Calculated properties

rhombohedral YbFe2O4 (space group R-3m, no. 166) / r2SCAN0 / spin moment of Yb 0.99 μB / spin moment of Fe 3.75 μB / spin moment of O 0.31 μB
YbP (space group Fm-3m) / rev-vdW-DF2 / spin moment of Yb 0.00 μB; vs measured: ordered moment = 0.79 μB (for Yb)
triclinic NaYbP2S6 (space group P-1, no. 2) / DFT-PBEsol / spin moment of Yb 0.54 μB
monoclinic Sr2YbNbO6 (space group P2_1/c, no. 14) / DFT-PBEsol / spin moment of Yb 0.83 μB
cubic double perovskite Ba2YbTaO6 / DFT-PBE / spin moment of Yb 0.83 μB
YbPO4 (space group I41/amd) / revPBE+D3 / spin moment of Yb 0.81 μB
monoclinic KYbSiS4 (space group P2_1, no. 4) / revPBE / spin moment of Yb 0.55 μB
KYbW2O8 (space group C2/c) / DFT (LDA) / spin moment of Yb 0.84 μB
rhombohedral NaYbS2 (space group R-3m, no. 166) / DFT (r2SCAN) / spin moment of Yb 0.76 μB
BaYb2CuO5 (space group Pnma) / PBE+D3 / spin moment of Yb 0.70 μB / spin moment of Cu 0.27 μB
YbAs (space group Fm-3m) / hybrid DFT (HSE06) / spin moment of Yb 0.96 μB; vs measured: ordered moment = 0.82 μB (for Yb)
YbVO4 (space group I41/amd) / PBE+D3 / spin moment of Yb 0.84 μB
pyrochlore ytterbium titanate / DFT-PBEsol / spin moment of Yb 0.78 μB; vs measured: ordered moment = 0.87 μB (for Yb, neutron powder diffraction)
monoclinic LiYbW2O8 (space group P2/c, no. 13) / PBE0 / spin moment of Yb 0.99 μB
hexagonal YbAgGe (space group P-62m, no. 189) / HSE06+D3 / spin moment of Yb 0.00 μB; vs measured: ordered moment = 1.62 μB (for Yb, neutron diffraction)
orthoferrite ytterbium ferrite (space group Pnma, no. 62) / r2SCAN+rVV10 / spin moment of Yb 0.90 μB / spin moment of Fe 3.75 μB